First-principles data

## Ca4HfSi4O14·5H2O in P1, pH: 7
a Pourbaix diagram (r2SCAN+rVV10, with tabulated energies of ions and oxides) results
driving force to decompose in water at pH 7 and 1.23 V: 0.10 eV per atom
share of its atoms other than O and H that dissolve or leave as gas at pH 7 and 1.23 V: 78 %
volume of the solids with oxygen that it turns into at pH 7 and 1.23 V, over its own: 0.2

## C2MnY in Cmcm
r2SCAN results
volume: 12.1 Å³ per atom

## AlLa2N5W in P4/nmm
r2SCAN results
calculated band gap: 0.66 eV

## Ag4Cu5O10 in P2/m
r2SCAN results
calculated band gap: 0.00 eV

## Al2CoFe in P4/mmm
r2SCAN results
density: 5.86 g/cm³
cohesive energy: 4.52 eV/atom
states at Fermi level: 0.263 per eV per atom

## AlV2O4 in I41/amd, transition: Néel
HSE06 fit to orders, Monte Carlo results
Néel temperature by the fit to orders in HSE06: 315 K

## AsN3Zn2 in Imm2
r2SCAN results
net moment: 0.00 μB per atom

## Mo3CrRh11Pt in Amm2
PBEsol results
energy of formation: -0.24 eV per atom